Computed values

Compound; Space group; System; lab value; Theory; Remark; Result
ScSi2; Cmcm; -; -; DFT (r2SCAN); -; lowest zone-center optical phonon frequency (negative if imaginary) 159.3 cm-1
Ga2AlAsSb2; I-4m2; -1% uniaxial strain along [110]; -; DFT (r2SCAN); -; lowest zone-center optical phonon frequency (negative if imaginary) 48.45 cm-1
Cs2MgH4; I4/mmm; +0.8% uniaxial strain along [100]; -; AM05; -; lowest zone-center optical phonon frequency (negative if imaginary) 60.09 cm-1
Ni2CuIn; P4/mmm; -; -; PET-OMat-S (machine-learned potential); -; lowest zone-center optical phonon frequency (negative if imaginary) 113.8 cm-1
LuTi2Mn3; P4/mmm; -; -; DFT (r2SCAN); doubtful; lowest zone-center optical phonon frequency (negative if imaginary) 64.62 cm-1
BaPdZn2; R-3m; +3.6% biaxial strain in the (0001) plane; -; DFT (r2SCAN); -; lowest zone-center optical phonon frequency (negative if imaginary) 47.54 cm-1
Pb4SnSe2Te3; R3m; -; Pb0.8Sn0.2Te0.6Se0.4 (alloy, Fm-3m): thermal conductivity = 0.64 W/(m K) (295 K, less the electrons' part); DFT-PBEsol; -; "lowest zone-center optical phonon frequency (negative if imaginary) 32.18 cm-1; directionally averaged lattice thermal conductivity κL at room temperature 1.185 W/m·K; lattice contribution to the thermal conductivity normal to the c axis at room temperature 1.164 W/m·K; lattice thermal conductivity in the c direction at room temperature 1.229 W/m·K; directionally averaged lattice thermal conductivity at room temperature without isotope scattering 1.188 W/m·K"
ScCoFeGe2; I-4m2; -2.25% biaxial strain in the (001) plane, other dimensions held; -; DFT-PBEsol; -; lowest zone-center optical phonon frequency (negative if imaginary) 145.6 cm-1
Cs2ZrBr5I; I4mm; +0.8% biaxial strain in the (100) plane; -; DFT-PBEsol; -; "lowest zone-center optical phonon frequency (negative if imaginary) 18.77 cm-1; average high-frequency dielectric constant 3.741; orientationally averaged refractive index in the long-wavelength limit 1.934"
ScCd2; P6/mmm; -; -; DFT (r2SCAN); -; lowest zone-center optical phonon frequency (negative if imaginary) 61.13 cm-1
W8NbMo; P-1; -4.5% biaxial strain in the (001) plane, other dimensions held; -; DFT (r2SCAN); -; lowest zone-center optical phonon frequency (negative if imaginary) 152.8 cm-1
VPdNi2Ge2; P4mm; -; -; DFT (r2SCAN); -; lowest zone-center optical phonon frequency (negative if imaginary) 97.04 cm-1